* rock-salt HfC [Fm-3m, No. 225]: GGA-PBEsol (remark: without LO-TO splitting) top optical phonon 451 cm-1
* β-Ge3N4, -1.5% [0001] uniaxial strain: GGA-PBEsol lattice constant a 8.121 Å, lattice constant c 3.052 Å, density 5.220 g/cm³, mean distance to the nearest neighbour 1.839 Å, shortest distance from Ge to its first shell of neighbours 1.838 Å, longest distance from Ge to its first shell of neighbours 1.858 Å; vs measured: unstrained Ge3N4 (P63/m): a = 8.038, c = 3.074 Å (powder); unstrained Ge3N4 (hexagonal): density = 5.25 g/cm³ (powder, 298 K)